Computed values

cubic Laves phase LaRu₂ | r2SCAN | theoretical density: 10.02 g/cm3 | mean distance to the closest neighbouring atom: 2.870 Å | cell parameter a: 7.675 Å | average of the 6 shortest interatomic distances from the Ru site: 2.714 Å; vs observed: a = 7.702 Å (experimental value quoted from Compton and Matthias)
Ba₄Mn₄Sn₃Ge (space group I4mm) | PBEsol (remark: not the ground state) | theoretical density: 5.950 g/cm3 | mean distance to the closest neighbouring atom: 2.883 Å | cell parameter a: 6.628 Å | cell length c: 15.22 Å | Ba-site bond distance averaged over the first neighbor shell: 3.648 Å
A15 Cr₃Ge, ε_biax = -1% in the (001) plane | r2SCAN | theoretical density: 8.195 g/cm3 | mean distance to the closest neighbouring atom: 2.323 Å | shortest bond length from Cr to its first coordination sphere: 2.244 Å | longest Cr bond length in the first coordination shell: 2.789 Å | perpendicular strain ε⊥ along the (001) normal: 0.580 %; vs observed: unstrained Cr3Ge (cubic, Pm-3n): density 7.68 g/cm³
YSi₂NbO₈ (space group I-4m2) | r2SCAN | theoretical density: 4.581 g/cm3 | mean distance to the closest neighbouring atom: 1.716 Å | cell parameter a: 6.682 Å | cell length c: 5.942 Å | average of the 8 shortest interatomic distances from the Y site: 2.286 Å
Li₂TiTeO₆ (space group R3) | r2SCAN | theoretical density: 4.430 g/cm3 | mean distance to the closest neighbouring atom: 1.936 Å | cell parameter a: 5.108 Å | cell length c: 14.20 Å | average bond length from Li to its 6 closest atoms: 2.200 Å
Cd₂GeSiAs₂P₂ (space group C2) | r2SCAN | theoretical density: 4.814 g/cm3 | mean distance to the closest neighbouring atom: 2.378 Å | cell parameter a: 8.243 Å | b-axis lattice constant: 10.89 Å | cell length c: 5.794 Å | β angle of the conventional unit cell: 134.6 °
SrFeOsO₆ (space group P312) | r2SCAN | theoretical density: 6.066 g/cm3 | mean distance to the closest neighbouring atom: 1.940 Å | cell parameter a: 5.078 Å | cell length c: 5.267 Å | average bond length from Os to its 6 closest atoms: 1.910 Å
Mg4O3S (space group I-42m), at 12 GPa | r2SCAN | theoretical density: 3.152 g/cm3 | mean distance to the closest neighbouring atom: 1.998 Å | average of the 3 shortest interatomic distances from the Mg site: 1.955 Å
Rh₃AsP (space group I2₁2₁2₁) | r2SCAN | theoretical density: 9.414 g/cm3 | mean distance to the closest neighbouring atom: 2.349 Å | cell parameter a: 4.815 Å | b-axis lattice constant: 4.822 Å | cell length c: 12.60 Å | average bond length from P to its 7 closest atoms: 2.412 Å
MnPt₄ (space group I4/m) | r2SCAN (remark: not the ground state) | theoretical density: 18.27 g/cm3 | mean distance to the closest neighbouring atom: 2.747 Å | cell parameter a: 6.195 Å | cell length c: 3.956 Å | average of the 12 shortest interatomic distances from the Mn site: 2.777 Å
B₅N₄P (space group Imm2) | r2SCAN | theoretical density: 3.368 g/cm3 | mean distance to the closest neighbouring atom: 1.608 Å | cell parameter a: 2.691 Å | cell length c: 3.802 Å
PtAu₂ (space group Cmcm) | r2SCAN | theoretical density: 19.43 g/cm3 | mean distance to the closest neighbouring atom: 2.795 Å | cell parameter a: 8.506 Å | b-axis lattice constant: 4.946 Å | cell length c: 4.786 Å | average of the 12 shortest interatomic distances from the Au site: 2.879 Å
SnTe (space group Pnma) | r2SCAN | theoretical density: 6.187 g/cm3 | mean distance to the closest neighbouring atom: 2.972 Å | cell parameter a: 9.021 Å | b-axis lattice constant: 4.420 Å | cell length c: 6.632 Å | average of the 8 shortest interatomic distances from the Sn site: 3.449 Å; vs observed: SnTe (Fm-3m): density 6.445 g/cm³ (single crystal, 300 K)
2H-CrS₂ | rVV10 | theoretical density: 3.824 g/cm3 | mean distance to the closest neighbouring atom: 2.312 Å | cell parameter a: 3.082 Å | cell length c: 12.26 Å | average of the 3 shortest interatomic distances from the S site: 2.312 Å
CdZn₃O₄ (space group R3m) | r2SCAN | theoretical density: 6.047 g/cm3 | mean distance to the closest neighbouring atom: 1.983 Å | cell parameter a: 3.282 Å | cell length c: 32.91 Å | average of the 4 shortest interatomic distances from the Cd site: 2.160 Å
ZrReSn₂S₈ (space group C2/m) | r2SCAN | theoretical density: 4.602 g/cm3 | mean distance to the closest neighbouring atom: 2.466 Å | cell parameter a: 12.60 Å | b-axis lattice constant: 7.447 Å | cell length c: 7.047 Å | β angle of the conventional unit cell: 122.7 °
Mg₂VAs₃ (space group Cmc2₁) | r2SCAN | theoretical density: 3.587 g/cm3 | mean distance to the closest neighbouring atom: 2.425 Å | cell parameter a: 12.34 Å | b-axis lattice constant: 7.241 Å | cell length c: 6.722 Å | average bond length from V to its 4 closest atoms: 2.347 Å
Na3H3I2ClBr3 (space group Cm) | PBEsol | theoretical density: 2.830 g/cm3 | mean distance to the closest neighbouring atom: 1.983 Å | cell parameter a: 7.727 Å | b-axis lattice constant: 13.42 Å | cell length c: 7.075 Å | β angle of the conventional unit cell: 106.1 °
TiNbMg (space group Imm2) | r2SCAN | theoretical density: 4.944 g/cm3 | mean distance to the closest neighbouring atom: 2.885 Å | cell parameter a: 2.951 Å | b-axis lattice constant: 3.985 Å | cell length c: 9.429 Å | average of the 12 shortest interatomic distances from the Mg site: 2.989 Å
Ti₆PdAs₂ (space group P-62m) | r2SCAN | theoretical density: 6.185 g/cm3 | mean distance to the closest neighbouring atom: 2.607 Å | cell parameter a: 7.038 Å | cell length c: 3.401 Å | average of the 6 shortest interatomic distances from the Pd site: 2.514 Å
Ca₂WS₅ (space group C2) | r2SCAN | theoretical density: 3.323 g/cm3 | mean distance to the closest neighbouring atom: 2.403 Å | cell parameter a: 12.01 Å | b-axis lattice constant: 5.632 Å | cell length c: 7.778 Å | β angle of the conventional unit cell: 126.3 °
Ti5Mo4Al (space group P4/mmm) | r2SCAN | theoretical density: 6.811 g/cm3 | mean distance to the closest neighbouring atom: 2.714 Å | cell parameter a: 3.195 Å | cell length c: 15.52 Å | average of the 8 shortest interatomic distances from the Mo site: 2.728 Å
YInS₃ (space group Cmc2₁) | r2SCAN+D3(BJ) | theoretical density: 3.864 g/cm3 | mean distance to the closest neighbouring atom: 2.506 Å | cell parameter a: 4.030 Å | b-axis lattice constant: 19.61 Å | cell length c: 6.524 Å | average of the 6 shortest interatomic distances from the Y site: 2.741 Å
Ba₃SrNb₂O₉ (space group P-3m1) | r2SCAN | theoretical density: 5.862 g/cm3 | mean distance to the closest neighbouring atom: 2.173 Å | cell parameter a: 5.957 Å | cell length c: 7.644 Å | average bond length from Nb to its 6 closest atoms: 2.020 Å